Simulation summary

We ran PBE+rVV10L on Cu3CoNi2P3 [Amm2] (-1.5% biaxial strain in the (010) plane, other dimensions held) and found that its calculated band gap is 0.00 eV.

When a sheet of InTe is calculated with PBE0@PBE, the calculated band gap is 2.53 eV.

Experimentally, CdLu2S4 (Fd-3m) has a band gap of 2.5 eV (powder, 300 K, optical). When spinel CdLu2S4 is calculated with HSE06@PBE, the calculated band gap is 2.13 eV.

We ran GGA-PBE on trigonal CoCd2MgO4 [P3m1, No. 156] (remark: not the ground state) and found that its calculated band gap is 0.00 eV.

When tetragonal Pd6PtCo7 [P4/mmm, No. 123] is calculated with r2SCAN meta-GGA, the calculated band gap is 0.00 eV.

When tetragonal MnSrSbF [P4/nmm, No. 129] (biaxially strained by -0.75% in the (001) plane) is calculated with GGA-PBE, the calculated band gap is 0.51 eV.

In experiments on Ta2C (hexagonal), the band gap is 0 eV (metallic, no gap). When Ta2C [Pbcn] is calculated with GGA-PBEsol, the calculated band gap is 0.00 eV.

Experimentally, In0.5Ga0.5N (alloy, wurtzite, P63mc) has a band gap of 1.75 eV (film, 295 K, optical absorption). We ran HSE06@PBE on rhombohedral GaInN2 [R3m, No. 160] and found that its calculated band gap is 1.18 eV.

When Cu2InAlS4 [P-3m1] is calculated with GGA-PBEsol, the calculated band gap is 1.07 eV.

When a sheet of W2S3Se (+1% uniaxial strain in its plane, at right angles to a shortest lattice vector, other dimensions held) is calculated with GFN1-xTB (tight binding), the calculated band gap is 2.06 eV.

When rhombohedral Pb4S3Se [R-3m, No. 166] (-2.4% uniaxial strain parallel to [0001]) is calculated with PBE0, the calculated band gap is 1.25 eV.

When trigonal SnGeSi [P-3m1, No. 164] (-2.25% uniaxial strain parallel to [11-20]) is calculated with DFT-LDA, the calculated band gap is 0.00 eV.

We ran GGA-PBE on GeBiGaTe4 [I-4m2] (on the lattice of GeBiSbTe4) and found that its calculated band gap is 0.00 eV.

When a sheet of Sc6SSe4Te4 is calculated with DFT-LDA, the calculated band gap is 0.51 eV.

We ran PBE+U on PbTiO3 [R3m] and found that its calculated band gap is 2.35 eV.

We ran HSE06@PBE on tetragonal MgNaAs [P4/nmm, No. 129] and found that its calculated band gap is 1.64 eV.